First-principles data

Crystal & Space group & Method & Result & lab value \\
\hline
K₄CO₅ & No. 2 & the learned potential PET-MAD, at its own relaxed structure and not DFT's & MLIP-relaxed volume 18.37 Å3/atom; formation energy from geometry optimization with a machine learning interatomic potential alone -1.603 eV per atom; MLIP hull distance at the MLIP-optimized geometry 29 meV/atom & - \\
BiTe₂O₅Cl & No. 123 & HSE & calculated minimum direct band gap 2.12 eV & - \\
Y₃Th₂P₄ & No. 166 & r²SCAN+rVV10 & formation energy -1.5 eV per atom & - \\
CaNi4B & P6/mmm & GGA-PBE & mass per unit volume 6.28 g/cm3; formation energy with respect to competing phases -21 meV/atom; E_coh 4.84 eV per atom; Fermi-level density of states 0.54 per eV per atom & - \\
BaPtF₅ & No. 2 & G0W0@HSE06 & lowest direct HSE06+G0W0 bandgap 5.82 eV; difference between the lowest direct and fundamental band gaps (E_dir − Eg) from G₀W₀ on top of HSE06 0.05 eV & - \\
(SeOCl₂)(PO₂Cl₃) & No. 1 & r²SCAN+rVV10 & total magnetic moment per atom 0.0 μ_B/atom & - \\
hexagonal cesium nickel trifluoride & - & HSE & calculated minimum direct band gap 6.19 eV & - \\
LiCrVF₆ & No. 163 & r²SCAN+rVV10 & calculated energy band gap 1.0 eV & - \\
Cd₂MnI₆ & No. 162 & r²SCAN with spin-orbit coupling in second variation & orbital moment mL of the most magnetic atom calculated with r²SCAN 0.018 Bohr magnetons & - \\
cobalt(III) fluoride & No. 12 & r²SCAN+U & volume 17 Å3/atom & CoF3 (R-3c): volume = 12.09 Å³/atom (diffraction) \\
Sc2OsRh & Fm-3m & r²SCAN & modulus of rigidity (G) 73 GPa; modulus of elasticity 192 GPa & - \\
ordered SrZnSb₁.₅As₀.₅ & No. 107 & r²SCAN+rVV10 & mass per unit volume 5.92 g/cm3; E_coh 3.06 eV per atom; Fermi-level density of states 0.105 per eV per atom & - \\
TcAsP₃ & No. 2 & r²SCAN & energy liberated on incorporation of O₂ 5.66 eV per molecule; relative mass taken up as O₂ in the first step 57.2 % & - \\
lithium iron dioxide & No. 58 & HSE & calculated energy band gap 2.6 eV & - \\
ScRu3Sn2 & P-3m1 & r²SCAN & volume 16 Å3/atom & - \\
zinc tungsten oxide & No. 186 & GGA-PBE & volume 26 Å3/atom & ZnWO4 (P2/c): volume = 11.07 Å³/atom (293 K, diffraction) \\